First-principles data

| Formula | Space group | System | experiment | Method | Result |
|---|---|---|---|---|---|
| CoPd3 | Cmmm | - | CoPd3 (alloy, Fm-3m): ordered moment 2 μB (for Co, neutron diffuse scattering) | HISS | DOS near EF (about ±0.2 eV) 0.338 states/eV per atom; spin polarisation in the vicinity of the Fermi level -42.99 %; maximum site-projected spin moment 2.565 μ_B |
| CuGa2NiPd4 | P4/mmm | - | - | LDA | DOS near EF (about ±0.2 eV) 0.443 states/eV per atom |
| CuIrTiW | Pm | - | - | r²SCAN+rVV10 | DOS near EF (about ±0.2 eV) 0.565 states/eV per atom |
| FeCo4Pt | P6/mmm | +1.5% shear strain between [0001] and [11-20] | - | HISS | DOS near EF (about ±0.2 eV) 0.257 states/eV per atom; spin polarisation in the vicinity of the Fermi level -21.33 %; maximum site-projected spin moment 3.370 μ_B |
| Sn2V | P6422 | on the lattice of NbSn2 | - | r²SCAN | DOS near EF (about ±0.2 eV) 0.351 states/eV per atom; spin polarisation in the vicinity of the Fermi level -36.52 %; maximum site-projected spin moment 1.233 μ_B |
| HfIr | P4/mmm | - | - | SCAN | DOS near EF (about ±0.2 eV) 0.630 states/eV per atom; ⟨vF⟩ 5.782 10⁵ m/s |
| bcc niobium | - | -1% uniaxial strain along [001] | - | rev-vdW-DF2 | DOS near EF (about ±0.2 eV) 1.554 states/eV per atom; ⟨vF⟩ 5.514 10⁵ m/s; strain energy 0.756 meV per atom; uniaxial stress σ (positive in tension) -1.456 GPa |
| PSiSn2Te2 | P-4m2 | on the lattice of Ti2SiPTe2 | - | MS1 | DOS near EF (about ±0.2 eV) 0.415 states/eV per atom |
| Ti2Co3NiSiGe3 | P1 | -1% uniaxial strain along [100] | - | PBEsol | DOS near EF (about ±0.2 eV) 0.749 states/eV per atom; strain energy 0.882 meV per atom; uniaxial stress σ (positive in tension) -2.334 GPa |
| C2Mg2NbZr3 | P3m1 | - | - | PBEsol | DOS near EF (about ±0.2 eV) 0.885 states/eV per atom |
| PtRu9 | P-6m2 | - | - | TPSS | DOS near EF (about ±0.2 eV) 0.882 states/eV per atom |
| Sc4Ru | I4/m | on the lattice of Sc4Co | - | PBEsol | DOS near EF (about ±0.2 eV) 1.077 states/eV per atom |